Computed values

trigonal CdZnSSe in P3m1 by HSE06 -> computed E$_{g}$ 1.72 eV [experiment: Cd0.5Zn0.5S0.5Se0.5 (wurtzite, P63mc): band gap = 2.43 eV (film, 300 K, optical transmission)]
Li2PbGeS4 in I-4, -2% biaxial strain in the (001) plane by PBEsol -> average volume per atom 23.4 Å3/atom
thortveitite-type In2Ge2O7 in C2/m, +0.5% uniaxial strain along [001] by PBEsol -> energy relative to the unstrained structure 0.136 meV/atom, applied uniaxial stress (σ > 0 for tension) 0.666 GPa
monoclinic Y$_{5}$InN$_{6}$ in C2/m by r2SCAN0 -> computed lowest direct bandgap 3.407 eV
rhombohedral WMoS$_{4}$ in R3m by GFN1-xTB (tight binding) (remark: doubtful: it relaxed to a cell whose proportions differ from the given one's by over 8%) -> average volume per atom 17.2 Å3/atom
orthorhombic ScPb$_{2}$TaO$_{6}$ in Amm2, +1.5% (100) biaxial strain by PBE -> hole eff. mass (directional harmonic avg.) 0.646 m0, energy relative to the unstrained structure 2.446 meV/atom, ⟨σ$_{∥}$⟩ (tension positive) 1.984 GPa
trigonal Ge$_{5}$Si$_{7}$ in P3m1 by GFN1-xTB (tight binding) -> bulk modulus B 78 GPa
hexagonal indium monotelluride in P6$_{3}$/mmc, +1.5% uniaxial deformation along [11$\bar{2}$0] by LDA (remark: without LO-TO splitting) -> maximum zone-center phonon frequency (no LO-TO splitting) 214 cm-1